compound & symmetry & system & measured & functional & remark & result \\
\hline
NbAgO$_3$ & P4mm & - & NbAgO3 (Pbcm): band gap 2.8 eV (polycrystal, UV-vis absorption) & HSE06 & - & calculated min. direct gap 3.201 eV; median energy of optical excitations 7.942 eV \\
PtHfO$_4$ & I4$_1$md & lattice fixed to that of GePtO$_4$ & - & HSE06 & - & lowest optical phonon frequency at Γ (imaginary shown as negative) -197.7 cm-1 \\
monoclinic ZrTiP2O & C2/m, monoclinic & - & - & SevenNet-0 (machine-learned potential) & - & formation energy per atom -1.61 eV per atom \\
PtRbO$_6$Cl & P312 & -1% uniaxial deformation along [0001] & - & HSE06 & - & calculated min. direct gap 3.424 eV \\
Sr2ZnNBi & P21/m & - & - & PBEsol & - & cell volume per atom 25.1 Å³/atom \\
GaHf$_2$C & R-3m & lattice fixed to that of Ti$_2$GaC & - & optB86b-vdW & - & density of states within about 0.2 eV of the Fermi energy 0.325 states/eV per atom; mean carrier speed at the Fermi energy 5.680 10⁵ m/s \\
HfOSe & P4/nmm & - & - & HSE06 & - & calculated min. direct gap 1.647 eV \\
Ni$_2$HfSi$_2$ & I4/mmm & - & - & PET-MAD-S 1.6 (machine-learned potential) & - & lowest optical phonon frequency at Γ (imaginary shown as negative) 145.2 cm-1 \\
AlB2-type HfB$_2$ & P6/mmm & -1.5% uniaxial deformation along [11-20] & - & PBEsol & without LO-TO splitting & maximum zone-center phonon frequency (no LO-TO splitting) 872 cm-1 \\
CuSb & Fm-3m & - & - & SCAN+rVV10 & - & density of states within about 0.2 eV of the Fermi energy 0.434 states/eV per atom; mean carrier speed at the Fermi energy 12.77 10⁵ m/s \\
Zn4GaSn & Pmmm & - & - & PBEsol & - & formation energy per atom 0.10 eV per atom \\
V$_2$Zr$_4$C$_3$ & P31m & - & - & optB88-vdW & - & cell volume per atom 14.9 Å³/atom \\
SnAgRh$_2$ & Fm-3m & - & - & PET-MAD-S 1.6 (machine-learned potential) & - & polycrystalline longitudinal sound velocity 4.130 km s⁻¹; aggregate shear-wave velocity V$_S$ 1.844 km s⁻¹; Debye temperature from elastic constants 245.6 K \\
GaHg$_2$AgTe$_4$ & I-42m & - & - & MACE-MPA-0 (machine-learned potential) & - & elastic tensor component C$_{44}$ 18.75 GPa; ν$_{VRH}$ 0.333; polycrystalline longitudinal sound velocity 2.829 km s⁻¹; aggregate shear-wave velocity V$_S$ 1.417 km s⁻¹; Debye temperature from elastic constants 145.2 K \\
Pb$_3$Mg$_2$S$_3$Se$_2$ & R-3m & - & - & PBEsol & - & calculated min. direct gap 0.711 eV \\
Au4In3 & I4/mmm & - & - & PBEsol & - & formation energy per atom -0.15 eV per atom \\